Calculated properties

r²SCAN run on Rh2CoAs [I4/mmm, no. 139] finished: magnetic moment = 0.57 μB/atom
HSE06 run on SrFeBi2O6 [R3, no. 146], parallel magnetic moments finished: magnetic moment = 0.40 μB/atom
LDA run on LiFeHfTiO6 [R3] finished: magnetic moment = 0.50 μB/atom
PBEsol run on VSn2 [P6422, no. 181] finished: magnetic moment = 0.14 μB/atom
rev-vdW-DF2 run on γ-manganese sulfide [P63mc, no. 186], up-up-down-down magnetic structure finished: magnetic moment = 0.00 μB/atom
LDA run on CoRuBr6 [C2/m] finished: magnetic moment = 0.33 μB/atom
AM05+U run on YNiO2 [P4/mmm, no. 123], same cell size and shape as LaNiO2 (remark: doubtful) finished: magnetic moment = 0.01 μB/atom
PBEsol run on Mn4FeRu3Ni4Al4 [P-43m, no. 215], same cell size and shape as Mn4FeRu3Ni4Ga4 finished: magnetic moment = 0.99 μB/atom
mBEEF run on L12 FePt3 [Pm-3m, no. 221], ε_[111] = -0.8%, uniaxial (remark: not the ground state) finished: magnetic moment = 1.10 μB/atom [expt.: unstrained FePt3 (disordered fcc, Fm-3m): saturation moment per atom = 1 μB (disordered by cold working, low temperature)]
PBEsol run on GdPd2Si2 [I4/mmm, no. 139], uniaxial [001] strain of -4.5%, laterally clamped finished: magnetic moment = 1.41 μB/atom
PBEsol run on Co3Ni3Ru2 [Pmmm, no. 47] finished: magnetic moment = 0.31 μB/atom
vdW-DF-cx+U run on Sc2NiVO6 [R3] finished: magnetic moment = 0.30 μB/atom
PBEsol run on Cs2NaCrI6 [P-3m1] finished: magnetic moment = 0.30 μB/atom
HSE06 run on Cs2NpBr6 [Fm-3m, no. 225] (remark: not the ground state) finished: magnetic moment = 0.33 μB/atom
PBEsol+SOC run on DyCu2Si2 [I4/mmm], +2% uniaxial strain along [001] (remark: doubtful: the cells may be in different spin or electronic states, so their differences needn't come from the stated change) finished: magnetic moment = 0.93 μB/atom
BEEF-vdW run on Ti3VS3Se5 [P3m1], -1.5% uniaxial strain along [1-100] finished: magnetic moment = 0.07 μB/atom
BLYP run on FeNi2Se4 [C2/m, no. 12], 120° spin-spiral state finished: magnetic moment = 0.00 μB/atom
HISS run on Fe3Sn [P63/mmc], -0.5% uniaxial strain along [1-100] (remark: doubtful: the cells may be in different spin or electronic states, so their differences needn't come from the stated change) finished: magnetic moment = 2.12 μB/atom [expt.: unstrained Fe3Sn (P63/mmc): saturation moment per atom = 1.7 μB (single crystal, 2 K, SQUID magnetometry)]
HISS run on Ba3CaTi4O10 [I4/mmm, no. 139] finished: magnetic moment = 0.00 μB/atom
rev-vdW-DF2 run on Ta5VPtSb [Pmm2, no. 25] finished: magnetic moment = 0.15 μB/atom
WC run on CoCu [P-6m2, no. 187], under an applied pressure of 2 GPa finished: magnetic moment = 0.77 μB/atom
r²SCAN run on Cr5Te6Se2 [C2/m, no. 12] finished: magnetic moment = 1.10 μB/atom
r²SCAN run on Ti3Cr2C2N3 [I4mm, no. 107], same cell size and shape as Zr3Cr2C2N3 finished: magnetic moment = 0.57 μB/atom
HSE06+D3(BJ) run on C10H12Br2CuN4O2 [P-1, no. 2], under an applied pressure of 1 GPa finished: magnetic moment = 0.03 μB/atom